[WC] Pb8S6SeTe (R-3m), -0.5% uniaxial strain parallel to [0001]: E_strain = 0.108 meV atom⁻¹, uniaxial normal stress (compression negative) = -0.253 GPa
[GGA-PBE] Ga2O3 (Ia-3), at 10 GPa: calculated minimum direct energy gap = 2.714 eV [observed: Ga2O3 (β, C2/m) at ambient pressure: smallest direct gap 4.9 eV (ARPES)]
[GGA-PBE] Mn3Sm2Si5 (Ibam): V/N = 16 Å³/atom
[GGA-PBEsol] ReVS4, two-dimensional (2D) nanosheet: hole effective mass (harmonic mean over directions) = 2.018 m_0
[HSE06@PBE] Mo3WS3Te5 (Pm), under biaxial strain of -1.6% in the (001) plane: calculated minimum direct energy gap = 1.365 eV
[LAK] Pb6SeTe5 (P-3m1), +2% [11-20] uniaxial strain, lateral dimensions fixed (remark: doubtful): electron band mass = 0.19 m_0
[GGA-PBE] anti-NiAs-type niobium mononitride: V/N = 11 Å³/atom [observed: volume 10.55 Å³/atom (diffraction)]
[r2SCAN+rVV10] CaCu5-type Co5La (P6/mmm), under biaxial strain of +2% in the (0001) plane: magnetic moment per atom = 1.3 μB/atom [observed: unstrained Co5La (CaCu5 type, P6/mmm): saturation moment per atom 1.18 μB]
[SCAN] GaAl4As5 (Imm2) (remark: doubtful: it includes the strain energy of another functional's geometry): heat of formation = -0.6 eV/atom
[r2SCAN meta-GGA] ordered Si0.5Sn0.5 (Pmm2): heat of formation = 0.2 eV/atom
[DFT-LDA] TaHf3S3Se5, two-dimensional (2D) nanosheet: near-Fermi-level density of states (DOS, window half-width ≈ 0.2 eV) = 0.287 states/eV per atom
[GGA-PBE] VGaC2 (P3m1): V/N = 12 Å³/atom
[GW (G₀W₀@PBE)] FeAsCl (Pmn21), at 5 GPa: calculated minimum direct energy gap = 0.631 eV
[PBEsol0] lead-tin yellow type I (Pb2SnO4) (P4_2/mbc), under biaxial strain of -1.2% in the (100) plane: calculated minimum direct energy gap = 3.903 eV
[PET-OMAD-S (machine-learned potential)] YScN2 (C2/m) (remark: without LO-TO splitting): maximum zone-center phonon frequency (no LO-TO splitting) = 651 1/cm
[GGA-PBE] SrCaSn2O6 (P4/mmm) (remark: doubtful): hole effective mass (harmonic mean over directions) = 1.051 m_0
[GGA-PBEsol] Ga4As3Bi (Pmm2), at a pressure of 2 GPa: near-Fermi-level density of states (DOS, window half-width ≈ 0.2 eV) = 0.017 states/eV per atom
[GGA-PBEsol] LuLaK2Te4 (C2/m) (remark: without LO-TO splitting): maximum zone-center phonon frequency (no LO-TO splitting) = 148 1/cm
[GGA-PBEsol] GaInSc2O6 (Cm): electron band mass = 0.40 m_0
[GGA-PBE] Ca3Co3Cu5Sn4 (Cc): largest local magnetic moment (spin contribution) = 0.960 Bohr magnetons
[GW (G₀W₀@PBEsol)] Li3SbTe3S (R3m): calculated minimum direct energy gap = 1.284 eV
[r2SCAN meta-GGA] TiNbN2 (P4/mmm), at the lattice parameters of HfTiN2: bulk modulus B0 = 273 GPa
[BLYP] ordered In0.5Ga0.5Se, two-dimensional (2D) nanosheet: E_vac − E_VBM = 5.6 eV
[PET-MAD-S 1.6 (machine-learned potential)] Nb5C2N3 (R-3m): softest optical mode frequency at q = 0 (negative if unstable) = 83.64 1/cm